First-principles data

| Formula | Symmetry | Case | Method | Remark | Result | measured |
|---|---|---|---|---|---|---|
| InGaAl4N3P3 | Cm | - | HSE06 | - | maximum phonon frequency at Γ (simulation cell) 706.8 cm⁻¹; Ga2Al4N3P3–In2Al4N3P3 mixing energy (Cm endmembers as reference) -2.493 meV atom⁻¹ | - |
| Sr2NiCuP2 | P-6m2 | - | AM05 | - | electronic density of states near the Fermi level (within about 0.2 eV) 0.385 states/eV per atom | - |
| YInSe3 | P3m1 | - | mBEEF | doubtful: it includes the strain energy of another functional's geometry | enthalpy of formation -1.32 eV/atom | - |
| GeSO | Cm | - | HSE06 | doubtful: it includes the strain energy of another functional's geometry | GeS2–GeO2 mixing energy (P63mc endmembers as reference) 121.4 meV atom⁻¹ | - |
| Ti2Pt2GeSi | R3m | -2.25% uniaxial strain along [0001] | HSE06 | - | calculated minimum direct band gap 2.011 eV | - |
| Ni5SiAs | P4/mmm | [001] axis strained uniaxially by -0.5% | LDA | - | electronic density of states near the Fermi level (within about 0.2 eV) 0.585 states/eV per atom | - |
| trichromium silicide (Cr3Si) | Fm-3m | [001] axis strained uniaxially by +1.6% | PBEsol | - | mean atomic volume 11.3 A^3/atom | unstrained Cr3Si (Pm-3n): volume = 11.81 Å³/atom (diffraction) |
| KZnP | P63/mmc | - | r2SCAN | - | mean atomic volume 24.1 A^3/atom | volume = 24.48 Å³/atom (diffraction) |
| TaTiVN3 | P-6 | - | PBEsol+DMFT | - | maximum PM-phase persistent d-shell moment 0.160 μB; largest instantaneous d-shell magnetic moment 1.724 μB; effective mass enhancement 1.191 | - |
| Ga2Al2N3P | Pmm2 | - | MGGAC | - | calculated band-gap energy 0.44 eV | - |
| Ta2Nb2CN | P-3m1 | - | WC | - | electronic density of states near the Fermi level (within about 0.2 eV) 0.377 states/eV per atom | - |
| BiSbV2O8 | P2 | - | revTPSS | - | calculated minimum direct band gap 2.529 eV | - |
| β-BaHfP2O8 | - | +1.5% biaxial (0001) strain at constant perpendicular cell length | HSE06 | - | calculated band-gap energy 6.04 eV | - |
| CdHgZn2Se4 | P3m1 | sheared by +2.25% between the [11-20] and [1-100] axes | HSE06 | - | average nearest-neighbor distance ⟨dNN⟩ 2.537 Å; smallest first-neighbour distance of cadmium 2.617 Å; longest Cd bond length in the first coordination shell 2.646 Å | - |
| Ta3InB | Pm-3m | - | PET-MAD-S 1.6 (machine-learned potential) | - | speed of sound (longitudinal, polycrystalline) 4.454 km/s; vt (polycrystal) 2.051 km/s; elastic Debye temperature θD 269.5 K | - |
| RhSn2 | I4/mcm | - | PBEsol | - | phonon-limited basal-plane resistivity at 300 K 13.92 μΩ-cm; phonon contribution to the c-axis resistivity at 300 K 27.30 μΩ-cm; total EPC strength λ 0.392; electronic mean free path at T = 300 K 10.15 nm | - |
| Au3In4 | Cmmm | - | PBEsol | - | enthalpy of formation -0.15 eV/atom | - |
| NaIrTe2 | P-3m1 | - | HSE06 | - | mean atomic volume 25.1 A^3/atom | - |
| Sn2PbSi | I-42d | [110] axis strained uniaxially by -2% | HSE06 | - | mean atomic volume 31.7 A^3/atom | - |
| LaPt2Cd2 | I4/mmm | - | r2SCAN | - | phonon-limited basal-plane resistivity at 300 K 23.16 μΩ-cm; phonon contribution to the c-axis resistivity at 300 K 18.22 μΩ-cm; total EPC strength λ 0.446; electronic mean free path at T = 300 K 7.432 nm | - |
| In2Ga2AlSb5 | Imm2 | - | PET-OMAD-S+D3(BJ) (machine-learned potential) | - | enthalpy of formation -0.02 eV/atom | - |
| Nb6TaZn | I4/mmm | - | PBEsol | doubtful | phonon-limited basal-plane resistivity at 300 K 60.28 μΩ-cm; phonon contribution to the c-axis resistivity at 300 K 97.76 μΩ-cm; total EPC strength λ 1.407; electronic mean free path at T = 300 K 1.341 nm | - |
| Zn2AsN3 | Cmc21 | - | PBEsol | - | lowest zone-centre optic mode frequency (negative when imaginary) 118.4 cm⁻¹; ⟨ε∞⟩ 6.409; directionally averaged long-wavelength refractive index 2.531 | - |
| AgCuTl2S4 | I-42m | - | PBEsol | without LO-TO splitting | maximum zone-center phonon frequency (no LO-TO splitting) 290 cm⁻¹ | - |